First-principles data

compound & space group & case & method & result & experimental value \\
\hline
BaCuNbS4 & I-4 & - & r2SCAN & total magnetic moment per atom 0.0 μB per atom & - \\
SiSe2 & Ibam & - & r2SCAN & E_form -0.5 eV/atom & formation enthalpy -180 kJ/mol (298 K, thermochemical tables) \\
VCr3Ni3 & #11 & - & r2SCAN & ρ_calc 7.64 g/cm3; E_hull (compound itself excluded from the hull) 80 meV atom⁻¹; atomisation energy per atom 4.20 eV/atom; DOS(E_F) 0.62 per eV per atom & - \\
Na4MgIn2TiSe2S6 & #12 & - & derived from DFT (r²SCAN) & E_g (r2SCAN starting point of G0W0) 1.22 eV & - \\
YGaMoO6 & #4 & - & r2SCAN & volume 12 Å³ per atom & - \\
Sr4SnO5 & #8 & - & r2SCAN & ρ_calc 5.30 g/cm3; E_hull (compound itself excluded from the hull) 48 meV atom⁻¹; atomisation energy per atom 5.13 eV/atom & - \\
CrSb2O4 & #135 & - & HSE06 & calculated energy band gap 0.0 eV & - \\
YScAl2O3N2 & #63 & - & HSE06 & calculated lowest direct bandgap 3.77 eV & - \\
YMoSe3 & #2 & - & r²SCAN+rVV10 & volume 22 Å³ per atom & - \\
Zr2MoAl & #225 & - & r2SCAN & E_form -0.3 eV/atom & - \\
Mg2NbN3 & #136 & - & r2SCAN & E_form -1.1 eV/atom & - \\
Zr9VO20 & #1 & - & HSE06 & E_form -3.4 eV/atom & - \\
Lu2NiMnO6 & #14 & - & r²SCAN+U & ρ_calc 8.83 g/cm3; E_hull (compound itself excluded from the hull) -13 meV atom⁻¹ & - \\
Y2CuO4 & Cmce & - & r²SCAN+U & spin-spiral energy gain over the lowest collinear state 0.0 meV per magnetic atom; departure from collinearity between the closest mutually rotated neighbouring moments in the spiral 0.00 °; spin-spiral rotation angle per unit length 0 ° per nm & - \\
Zr6MnRu3Al2O2 & #166 & double counting: fixed, bands: r2scan, kelvin: 600 & r²SCAN+DMFT at 600 K with a fixed double counting, paramagnetic & energy gap from paramagnetic DMFT 0.0 eV; largest unscreened (instantaneous) local moment along one axis within DMFT 2.45 μB & - \\
TaPtTe3 & #166 & - & r²SCAN+rVV10 & E_form -0.4 eV/atom & - \\